{"compound": "body-centered cubic Pd", "method": "DFT-LDA", "volume [Å^3/atom]": 14.3, "expt.": "Pd (Fm-3m): volume 14.71 Å³/atom (diffraction)"}
{"compound": "trigonal Ti₆Y₂N", "space_group": "P3̄m1", "system": "P = 3 GPa", "method": "HSE06 hybrid DFT", "volume [Å^3/atom]": 18.2}